| Compound | Symmetry | Case | lab value | Functional | Remark | Result |
|---|---|---|---|---|---|---|
| orthorhombic CuCo2O2S2 | Imma | +1% [001] uniaxial strain | - | SevenNet-0 (machine-learned potential) | doubtful: it relaxed to a cell whose proportions differ from the given one's by over 8% | strain energy 0.399 meV atom⁻¹; σ (uniaxial, tension positive) 1.062 GPa |
| PbCdSe2 | Cm | - | - | MS2 | - | conduction-band effective mass 0.21 m_e |
| trigonal MgCd3S2Te2 | P3m1 | - | - | PBE | - | lowest ω_opt(Γ) (< 0 if imaginary) 24.81 cm^-1 |
| rhombohedral Ru3NiSi8 | R-3m | same cell size and shape as Co3NiSi8 | - | LAK | - | computed electronic band gap 0.00 eV |
| zinc-blende GaBi | F-43m | - | - | PBE | - | DOS within ~0.2 eV of EF 0.114 states/eV per atom; Hill shear modulus 19.98 GPa; polycrystalline Young's modulus (Hill) 50.72 GPa; elastic constant C11 54.73 GPa; elastic constant C12 27.56 GPa; elastic constant C44 25.88 GPa |
| orthorhombic CsTiOSe | Pmm2 | - | - | LDA | doubtful | DOS within ~0.2 eV of EF 0.693 states/eV per atom; spin polarization ratio near the Fermi energy 35.75 % |
| LiNbO3-type MgSiO3 | - | -1.5% [0001] uniaxial strain | unstrained MgSiO3 (enstatite, Pbca): band gap = 8.8 eV (300 K, normal-incidence specular reflectance) | HSE06@PBE | - | computed electronic band gap 7.11 eV |
| TaNbCo6 | P-6m2 | +2.4% biaxial strain in the (0001) plane, other dimensions held | - | PBEsol | - | average nearest-neighbor distance 2.501 Å; shortest Nb–neighbor distance in the first coordination shell 2.598 Å; maximum first-shell bond length around niobium 2.617 Å |
| K2TaNbO6 | R3m | +4.5% biaxial strain in the (0001) plane, other dimensions held | unstrained KTa0.5Nb0.5O3 (alloy): band gap = 3.6 eV | HSE06 | - | computed electronic band gap 4.09 eV |
| tetragonal La4NiMn2O10 | I4/mmm | - | - | PBE+U | - | cell volume per atom 13.0 Å^3/atom |
| trigonal Ga3Al3P2As4 | P3m1 | - | - | GLLB-SC | - | computed electronic band gap 1.81 eV |
| body-centered cubic Mo | - | - | plasma energy = 7.5 eV; Mo (Im-3m): product of resistivity and mean free path = 7.7 10⁻¹⁶ Ω m² (film, 295 K, by Fuchs' model, Fuchs-Sondheimer fit of resistivity against thickness) | PBEsol | - | DOS within ~0.2 eV of EF 0.626 states/eV per atom; ⟨vF⟩ 7.793 10⁵ m/s; isotropically averaged Drude plasma energy 8.573 eV; ⟨ρλ⟩ (orientational average) 6.054 10⁻¹⁶ Ω m² |
| tetragonal YSiGeNbS8 | I-4m2 | -2% equibiaxial strain in (001) | - | MACE-MPA-0 (machine-learned potential) | - | strain energy 4.790 meV atom⁻¹; average of the two in-plane principal stresses (tension taken as positive) -1.786 GPa |
| orthorhombic Pb2ZrHfO6 | Pmm2 | +2% equibiaxial strain in (001) | - | PBEsol | - | cell volume per atom 14.6 Å^3/atom |
| CdIn2SnO6 | P-6m2 | - | - | HSE06 | - | computed electronic band gap 0.00 eV |
| rhombohedral BaCaPt3O8 | R3m | - | - | PBEsol | - | conduction-band effective mass 1.94 m_e |